First-principles data

CoV₂O₆ (cobalt metavanadate) [No. 12] by PBEsol -> net magnetic moment μ 0.3 Bohr magnetons per atom; vs observed: saturation moment per atom 0.5 μB (powder, in a saturating field, 2 K, SQUID-VSM)
YSeF [P63/mmc] by AM05 -> calculated E_g 1.8 eV
Pd3CuAg2 [P-3m1] by HSE06 -> isotropic aggregate V_P 3.990 km s⁻¹, polycrystalline transverse sound velocity 1.712 km s⁻¹, Θ_D (elastic) 231.1 K
BeCd₂S₂Te [No. 156] by r2SCAN+D3(BJ) -> formation energy -0.6 eV atom⁻¹